First-principles data

## Ta3B2Si (space group P-3m1)
LDA results
volume: 13 Å3/atom

## Bi4Ni3 (space group C2/m), +1% biaxial strain in the (001) plane
SevenNet-l3i5 (machine-learned potential) results
volume: 21 Å3/atom

## CaIrO3-type Ga2O3 (space group Cmcm)
GFN1-xTB (tight binding) results
volume: 10 Å3/atom
experiment: Ga2O3 (C2/m): volume = 10.44 Å³/atom (273 K, diffraction)

## hcp Cd
PBEsol results
volume: 21 Å3/atom
experiment: volume = 21.59 Å³/atom (diffraction)

## SnReS4 (space group P3m1)
rev-vdW-DF2 results
volume: 21 Å3/atom

## Ba2ZrTiO6 (space group P4/mmm), +2% uniaxial strain along [001]
PET-OMat-S (machine-learned potential) results
volume: 14 Å3/atom

## Ge (space group P43212)
GFN1-xTB (tight binding) results
volume: 22 Å3/atom
experiment: volume = 20.45 Å³/atom (diffraction)

## Pt2Ni4Si3 (space group Amm2), +0.5% uniaxial strain along [010]
MACE-MPA-0 (machine-learned potential) results
volume: 13 Å3/atom

## W3Ta3N4 (space group P4mm), -1% uniaxial strain along [110]
MACE-MPA-0 (machine-learned potential) results
volume: 12 Å3/atom

## VCuBr2F (space group P2/m)
r2SCAN results
volume: 20 Å3/atom

## SnSi3 (space group R3m)
GFN1-xTB (tight binding) results
volume: 24 Å3/atom

## ordered Sn0.5GeSi1.5N4 (space group Pm), -2.4% biaxial strain in the (010) plane
PBE results
volume: 12 Å3/atom

## ZrCl4 (space group P2/c), -1.2% biaxial strain in the (010) plane
PET-MAD-S 1.6+D3(BJ) (machine-learned potential) results
volume: 27 Å3/atom
experiment: unstrained ZrCl4 (P2/c): volume = 27.82 Å³/atom (diffraction)

## GaInO3 (space group Cm)
MACE-MPA-0+D3(BJ) (machine-learned potential) results
volume: 12 Å3/atom
experiment: GaInO3 (P63/mmc): volume = 11.42 Å³/atom (diffraction)

## TaFeBa2O6 (space group Fm-3m)
PBEsol results
volume: 13 Å3/atom

## Ga4SbAs2P (space group P-42m)
PBEsol results
volume: 23 Å3/atom

## FeCa2SbO6 (space group P21/m), at 1.5 GPa
SevenNet-l3i5 (machine-learned potential) results
remark: not the ground state
volume: 12 Å3/atom

## TaGe (space group P63/mmc)
SCAN results
volume: 21 Å3/atom

## Al3Sn (space group I4/mmm)
PET-OMat-S (machine-learned potential) results
volume: 20 Å3/atom

## Co7Nb6 μ phase, +2% biaxial strain in the (0001) plane
PET-OMat-S (machine-learned potential) results
volume: 14 Å3/atom

## NiMnP (space group Pnma)
PBE results
volume: 11 Å3/atom

## wurtzite ZnSe, -0.75% biaxial strain in the (0001) plane
MS2 results
volume: 22 Å3/atom
experiment: unstrained ZnSe (P63mc): volume = 22.39 Å³/atom (diffraction)

## ordered Cd0.5Zn0.5S0.75Se0.25 (space group P3m1), +3% biaxial strain in the (0001) plane
PET-OMAD-S (machine-learned potential) results
volume: 24 Å3/atom

## Nb4Fe3O12F2 (space group R-3m)
PBE+U results
volume: 13 Å3/atom

## ordered Ga0.5Al0.5P0.5Sb0.5 (space group R3m)
PBE results
volume: 26 Å3/atom

## Ni3Co3P2As4 (space group Cm), -0.8% biaxial strain in the (010) plane
PBEsol results
volume: 13 Å3/atom

## fcc In
SevenNet-l3i5 (machine-learned potential) results
volume: 28 Å3/atom
experiment: In (I4/mmm): volume = 26.14 Å³/atom (diffraction)

## AlCoTi4N2 (space group P-6m2), +3% uniaxial strain along [0001]
PBEsol results
volume: 12 Å3/atom

## ordered PbS0.2Te0.8 (space group I4/mmm), -1% biaxial strain in the (001) plane
PBEsol results
volume: 31 Å3/atom

## W3NbSe8 (space group Imm2), at 4 GPa
PBE+D3(BJ) results
volume: 19 Å3/atom

## ordered VSn0.5Ge0.5 (space group Pmmm)
PET-OMat-S (machine-learned potential) results
volume: 16 Å3/atom

## BiLiO3 (space group R-3)
SevenNet-l3i5 (machine-learned potential) results
volume: 13 Å3/atom